Simulation summary

## fluorite-type copper dialuminide
DFT-r2SCAN results
DOS within ~0.2 eV of E$_F$: 0.263 states/eV per atom
mean Fermi speed: 11.94 10⁵ m/s

## ordered Mg$_{0.5}$Cd$_{0.5}$Te in P3m1, no. 156
PET-OMAD-S (machine-learned potential) results
elastic modulus C$_{44}$: 10.48 GPa
isotropic Poisson ratio (VRH): 0.355
longitudinal sound speed in the polycrystalline material: 3.343 km s⁻¹
polycrystalline shear wave velocity: 1.584 km s⁻¹
Θ$_D$ (elastic): 164.1 K

## PdLi$_2$O$_2$ in Immm, no. 71, -0.75% [010] uniaxial strain
DFT-PBEsol results
CBM effective mass: 0.83 m0

## AlIn$_2$As$_2$Sb in I$\bar{4}$m2, no. 119
MACE-MPA-0 (machine-learned potential) results
remark: without LO-TO splitting
highest-frequency Γ mode without LO–TO splitting: 308 cm-1

## YP$_6$ in Pm$\bar{3}$m, no. 221
SCAN results
heat of formation: 0.99 eV atom⁻¹

## cuprite (copper(I) oxide), under an applied pressure of 16 GPa
DFT-PBEsol results
V/N: 11.5 Å3/atom
experimental value: Cu2O (Pn-3m) at ambient pressure: volume = 12.97 Å³/atom (diffraction)

## rock-salt YAs in Fm-3m, -4.5% biaxial strain in the (001) plane
DFT-PBEsol results
intrinsic resistivity at 300 K: 16.1 μΩ·cm

## rock-salt potassium bromide
DFT-r2SCAN results
V/N: 36.0 Å3/atom
experimental value: volume = 35.94 Å³/atom (diffraction)

## zirconium dioxide in P4$_2$/nmc, no. 137, +1% [110] uniaxial strain
DFT-PBEsol results
remark: doubtful
hole effective mass (harmonic mean over directions): 1.444 m0

## IrCuAl2 in P4/mmm
DFT (LDA) results
heat of formation: -0.58 eV atom⁻¹

## YPd2Sn in Fm-3m
DFT-PBEsol results
K$_0$: 125 GPa

## ordered Ta$_{0.75}$Nb$_{0.25}$C in P4/mmm, no. 123
DFT-r2SCAN results
elastic modulus C$_{33}$: 752.1 GPa
elastic modulus C$_{44}$: 183.8 GPa
isotropic Poisson ratio (VRH): 0.230
longitudinal sound speed in the polycrystalline material: 7.006 km s⁻¹
polycrystalline shear wave velocity: 4.148 km s⁻¹
Θ$_D$ (elastic): 612.5 K

## AuCu3-type Ga$_3$Sc
DFT-PBEsol results
remark: doubtful
mean Fermi speed: 6.178 10⁵ m/s

## Al$_3$PAs$_2$ in P3m1, no. 156, -1% biaxial strain parallel to (10$\bar{1}$0)
DFT-r2SCAN results
CBM effective mass: 0.32 m0

## cubic rubidium sulfide
PET-MAD-S 1.6 (machine-learned potential) results
V/N: 38.9 Å3/atom
experimental value: volume = 37.31 Å³/atom (diffraction)

## GaSc$_2$N$_3$ in I4/mmm, no. 139, -3% [001] uniaxial strain
DFT-PBE results
hole effective mass (harmonic mean over directions): 0.363 m0

## AuScGe in P6$_3$mc, no. 186, -3% biaxial strain parallel to (0001)
DFT-r2SCAN results
theoretical electronic band gap: 0.00 eV

## ZnSiN2 in R-3m, +0.8% biaxial strain in the (0001) plane
mBJ results
hole effective mass (harmonic mean over directions): 0.748 m0

## alpha-lithium aluminum oxide in R$\bar{3}$m, no. 166, +0.8% biaxial strain parallel to (11$\bar{2}$0)
DFT-PBE results
theoretical electronic band gap: 6.31 eV

## hexagonal Na3Sb in P63/mmc, -2% biaxial strain in the (0001) plane
PBE+D3(BJ) results
theoretical direct band gap: 0.529 eV
experimental value: unstrained Na3Sb (α, P63/mmc): band gap = 1.1 eV

## Ru$_2$GeHf in P4/mmm, no. 123
DFT-PBEsol results
lowest ω$_{opt}$(Γ) (< 0 if imaginary): 126.5 cm-1
basal-plane resistivity due to electron-phonon scattering at 300 K: 19.62 μΩ·cm
phonon-limited electrical resistivity ρ$_c$ at 300 K: 88.38 μΩ·cm
λ: 0.348
electron MFP at 300 K: 15.65 nm

## ZrSiC$_2$ in R3m, no. 160
DFT-PBEsol results
heat of formation: 0.36 eV atom⁻¹

## TaVN$_2$ in Imm2, no. 44
DFT-r2SCAN results
lowest ω$_{opt}$(Γ) (< 0 if imaginary): 282.9 cm-1

## Hf$_2$TiZrN$_4$ in I$\bar{4}$m2, no. 119
PET-MAD-S 1.6 (machine-learned potential) results
heat of formation: -1.93 eV atom⁻¹